Calculations on monoclinic Zn<sub>2</sub>Mg<sub>2</sub>SiGeO<sub>8</sub> (space group Cm, no. 8) with rigid-ion Morse (force field) yield a G<sub>VRH</sub> of 24.53 GPa, an E<sub>VRH</sub> of 68.72 GPa, a maximum phonon frequency at Γ (simulation cell) of 941.9 cm⁻¹, a mixing enthalpy with respect to Cm MgZnSiO<sub>4</sub> and Cm MgZnGeO<sub>4</sub> of 4.730 meV/atom, a Poisson's ratio ν<sub>H</sub> in the Hill approximation of 0.401 and an aggregate compressional wave velocity V<sub>P</sub> of 5.974 km/s.
With PET-OMat-S (machine-learned potential), we obtain for rhombohedral YLa<sub>7</sub>Ge<sub>3</sub>Se<sub>5</sub> (space group R3m, no. 160) a G<sub>VRH</sub> of 33.62 GPa, an E<sub>VRH</sub> of 85.18 GPa, a maximum phonon frequency at Γ (simulation cell) of 170.8 cm⁻¹, a mixing enthalpy with respect to R-3m La<sub>8</sub>Ge<sub>3</sub>Se<sub>5</sub> and R-3m Y<sub>8</sub>Ge<sub>3</sub>Se<sub>5</sub> of 1.813 meV/atom, a Poisson's ratio ν<sub>H</sub> in the Hill approximation of 0.267 and an aggregate compressional wave velocity V<sub>P</sub> of 4.202 km/s.
With PET-OMat-S (machine-learned potential), we obtain for YPt2Ge (space group P63/mmc) a G<sub>VRH</sub> of 44.74 GPa, an E<sub>VRH</sub> of 121.0 GPa, an elastic stiffness c11 of 204.0 GPa, an elastic stiffness c12 of 145.8 GPa, an elastic stiffness c13 of 82.16 GPa and an elastic stiffness c33 of 205.7 GPa.
With PET-OMAD-S (machine-learned potential), we obtain for Zr6N6Te2S (space group P-31m) a G<sub>VRH</sub> of 74.01 GPa, an E<sub>VRH</sub> of 189.6 GPa, a maximum phonon frequency at Γ (simulation cell) of 637.3 cm⁻¹, a Poisson's ratio ν<sub>H</sub> in the Hill approximation of 0.281, an aggregate compressional wave velocity V<sub>P</sub> of 6.133 km/s and a S-wave velocity of the polycrystalline material of 3.384 km/s.
Calculations on monoclinic AlGeSe (space group C2/m, no. 12) with rVV10 yield a G<sub>VRH</sub> of 20.45 GPa, an E<sub>VRH</sub> of 51.66 GPa and a Poisson's ratio ν<sub>H</sub> in the Hill approximation of 0.263.
With MACE-MPA-0 (machine-learned potential), we obtain for orthorhombic MgBa<sub>2</sub>As<sub>2</sub> (space group Cmc2<sub>1</sub>, no. 36) a G<sub>VRH</sub> of 18.28 GPa, an E<sub>VRH</sub> of 46.30 GPa, a Poisson's ratio ν<sub>H</sub> in the Hill approximation of 0.266, an aggregate compressional wave velocity V<sub>P</sub> of 3.580 km/s, a S-wave velocity of the polycrystalline material of 2.021 km/s and a Debye characteristic temperature from elastic data of 208.0 K.
Calculations on hexagonal InV<sub>4</sub>C<sub>2</sub>Sb (space group P-6m2, no. 187) with PET-OMAD-S (machine-learned potential) yield a G<sub>VRH</sub> of 73.68 GPa, an E<sub>VRH</sub> of 190.1 GPa, an elastic stiffness c11 of 250.3 GPa, an elastic stiffness c12 of 91.32 GPa, an elastic stiffness c13 of 106.3 GPa and an elastic stiffness c33 of 251.9 GPa.
Experimentally, KTaO3 (Pm-3m) has a shear modulus of 124 GPa, a Young's modulus of 316 GPa, a C11 of 434.4 GPa (cubic perovskite, single crystal, Brillouin scattering), a C12 of 102.7 GPa (cubic perovskite, single crystal, Brillouin scattering), a C44 of 99 GPa (cubic perovskite, single crystal, Brillouin scattering) and a Poisson's ratio of 0.27. Calculations on cubic perovskite KTO with DFT-HSE06 yield a G<sub>VRH</sub> of 137.7 GPa, an E<sub>VRH</sub> of 339.9 GPa, an elastic stiffness c11 of 469.4 GPa, an elastic stiffness c12 of 85.78 GPa, an elastic stiffness c44 of 110.0 GPa and a Poisson's ratio ν<sub>H</sub> in the Hill approximation of 0.235.
Calculations on rhombohedral Cu<sub>4</sub>Co<sub>3</sub> (space group R3m, no. 160) with MEAM (force field) yield a G<sub>VRH</sub> of 62.52 GPa, an E<sub>VRH</sub> of 167.8 GPa, an elastic stiffness c11 of 281.4 GPa, an elastic stiffness c12 of 133.9 GPa, an elastic stiffness c13 of 122.2 GPa and an elastic stiffness c33 of 273.2 GPa.
Calculations on rhombohedral LaMg<sub>8</sub>Sb<sub>6</sub> (space group R-3, no. 148) with PET-OMat-S (machine-learned potential) yield a G<sub>VRH</sub> of 18.26 GPa, an E<sub>VRH</sub> of 47.62 GPa, an elastic stiffness c11 of 64.19 GPa, an elastic stiffness c12 of 34.43 GPa, an elastic stiffness c13 of 26.91 GPa and an elastic stiffness c33 of 60.15 GPa.
Calculations on monoclinic Bi<sub>2</sub>Sn<sub>8</sub>As<sub>3</sub>P (space group Pm, no. 6) with MACE-MPA-0 (machine-learned potential) yield a G<sub>VRH</sub> of 15.86 GPa, an E<sub>VRH</sub> of 42.32 GPa, a maximum phonon frequency at Γ (simulation cell) of 192.3 cm⁻¹, a mixing enthalpy with respect to R-3m Sn<sub>4</sub>BiP<sub>2</sub> and R-3m Sn<sub>4</sub>BiAs<sub>2</sub> of 2.108 meV/atom, a Poisson's ratio ν<sub>H</sub> in the Hill approximation of 0.335 and an aggregate compressional wave velocity V<sub>P</sub> of 3.004 km/s.
Calculations on La6SeSO6 (space group R3) with SevenNet-0 (machine-learned potential) yield a G<sub>VRH</sub> of 29.48 GPa, an E<sub>VRH</sub> of 75.45 GPa, a maximum phonon frequency at Γ (simulation cell) of 370.2 cm⁻¹, a mixing enthalpy with respect to R-3 La<sub>3</sub>SO<sub>3</sub> and R-3 La<sub>3</sub>SeO<sub>3</sub> of 1.992 meV/atom, a Poisson's ratio ν<sub>H</sub> in the Hill approximation of 0.280 and an aggregate compressional wave velocity V<sub>P</sub> of 4.144 km/s.
Calculations on CaSnS2 (space group P4/mmm) with vdW-DF2 yield a G<sub>VRH</sub> of 30.45 GPa, an E<sub>VRH</sub> of 76.07 GPa, an elastic stiffness c11 of 92.48 GPa, an elastic stiffness c12 of 38.73 GPa, an elastic stiffness c13 of 20.63 GPa and an elastic stiffness c33 of 109.8 GPa.
Calculations on B1 sodium hydride with DFT-PBEsol yield a G<sub>VRH</sub> of 20.40 GPa, an E<sub>VRH</sub> of 47.79 GPa, an elastic stiffness c11 of 47.88 GPa, an elastic stiffness c12 of 12.40 GPa, an elastic stiffness c44 of 22.40 GPa and a Poisson's ratio ν<sub>H</sub> in the Hill approximation of 0.171.
Calculations on trigonal Ti<sub>2</sub>TaO<sub>6</sub> (space group P-31m, no. 162) with SevenNet-0 (machine-learned potential) yield a G<sub>VRH</sub> of 86.66 GPa, an E<sub>VRH</sub> of 230.4 GPa, an elastic stiffness c11 of 344.8 GPa, an elastic stiffness c12 of 168.9 GPa, an elastic stiffness c13 of 176.4 GPa and an elastic stiffness c33 of 294.4 GPa.
With PET-OMat-S+D3(BJ) (machine-learned potential), we obtain for monoclinic Cs<sub>3</sub>HoY<sub>2</sub>Se<sub>6</sub> (space group C2/m, no. 12) a G<sub>VRH</sub> of 23.05 GPa, an E<sub>VRH</sub> of 57.50 GPa, a maximum phonon frequency at Γ (simulation cell) of 195.4 cm⁻¹, a mixing enthalpy with respect to R-3m HoCsSe<sub>2</sub> and R-3m YCsSe<sub>2</sub> of -0.011 meV/atom, a Poisson's ratio ν<sub>H</sub> in the Hill approximation of 0.247 and an aggregate compressional wave velocity V<sub>P</sub> of 3.592 km/s.